Calculated properties

Compound	Space group	System	Theory	Result	experimental value
Fe$_{4}$Ni$_{5}$(301) surface	I4/mmm, no. 139	-	r²SCAN	surface energy 2.18 J/m²	-
rock-salt BaO	Fm-3m	-	r²SCAN	volume 21.3 Å³ per atom	-
Mn$_{2}$V$_{3}$O$_{8}$	P6$_{3}$mc, no. 186	-	r²SCAN	largest altermagnetic splitting 0.03 eV; mean altermagnetic splitting 0.002 eV; lead of the best altermagnetic order over the best other 23.2 meV per magnetic atom	-
Sb$_{2}$TeSe$_{2}$	R3m, no. 160	-	diffusion Monte Carlo on cohesion (with LDA's fixed nodes, against r2SCAN+rVV10)	correction by diffusion Monte Carlo to the cohesive energy -0.12 eV per atom	-
Ba(SCN)$_{2}$	C2/c, no. 15	-	r²SCAN	volume 21.9 Å³ per atom	volume 21.29 Å³/atom (diffraction)
V$_{5}$Cr	P$\bar{3}$m1, no. 164	-	r²SCAN	formation energy 0.01 eV per atom	-
ScInS2	P63/mmc	(0001) surface	r²SCAN	ionization energy 4.72 eV	-
antifluorite Mg$_{2}$Si	-	-	r²SCAN	volume 21.1 Å³ per atom	volume 21.34 Å³/atom (diffraction)
Zr$_{3}$Cu$_{3}$C	Fd$\bar{3}$m, no. 227	-	r²SCAN	volume 15.2 Å³ per atom	-
Fe7Co	Im-3m	-	the calculation of magnetocrystalline anisotropy (cubic symmetry alone, to second order)	self-consistent anisotropy constant K in r2SCAN 0.00 MJ/m³; self-consistent anisotropy energy per magnetic atom in r2SCAN 0.000 meV; self-consistent anisotropy field in r2SCAN 0.0 T; self-consistent bound on the energy product in r2SCAN 0 kJ/m³; self-consistent magnetic hardness κ in r2SCAN 0.00	-
Ni4Rh	I4/mmm	-	r2SCAN with spin-orbit coupling, self-consistent	self-consistent anisotropy constant K in r2SCAN 1.78 MJ/m³; self-consistent anisotropy energy per magnetic atom in r2SCAN 0.126 meV	-
NaCaBN$_{2}$	I$\bar{4}$m2, no. 119	-	r²SCAN	shear modulus 9 GPa; Young's modulus 26 GPa	-